{"compound": "L10 titanium monoaluminide", "method": "DFT (PBE)", "volume [Å³/atom]": 16.2}
{"compound": "LaZn", "space_group": "Pm-3m", "system": "at 6 GPa", "method": "DFT (LDA)", "density of states within about 0.2 eV of the Fermi level [states/eV per atom]": 0.904, "mean Fermi velocity [10⁵ m/s]": 5.089}
{"compound": "V", "space_group": "Im-3m", "system": "+1% uniaxial strain along [001]", "experiment": "unstrained V (Im-3m): resistivity 19.7 μΩ cm (polycrystal, 293 K, handbook value); unstrained V (bcc, Im-3m): resistivity 19 μΩ cm, electron–phonon coupling constant 0.6", "method": "DFT (r2SCAN)", "remark": "doubtful", "resistivity from phonons at 300 K (in the basal plane) [μΩ cm]": 30.10, "resistivity from phonons at 300 K (along c) [μΩ cm]": 30.45, "electron-phonon coupling constant λ": 1.858, "electrons' mean free path at 300 K [nm]": 1.348}
{"compound": "rorisite (CaFCl)", "space_group": "P4/nmm, #129", "system": "ε_biax = -3% in the (001) plane", "experiment": "unstrained CaFCl (P4/nmm): volume 17.23 Å³/atom (diffraction)", "method": "optB88-vdW", "volume [Å³/atom]": 16.7}